## Ga3AsSb2 [I-4m2], (100) facet, 8.5 Å thin film
HSE06 results
ionization energy: 4.95 eV

## GeSc2SeTe3 [Imm2], (100) facet, 8.7 Å thin film
rev-vdW-DF2 results
ionization energy: 4.88 eV

## Cs2SnI6 [Fm-3m], (111) facet, 20.0 Å thin film
HSE03 results
ionization energy: 6.13 eV
experimental value: Cs2SnI6 (Fm-3m): ionisation energy = 5.94 eV (powder, 300 K, UPS)

## MgIn2Se4 [R-3m], sheet, 1 layer
r²SCAN+rVV10 results
ionization energy: 5.61 eV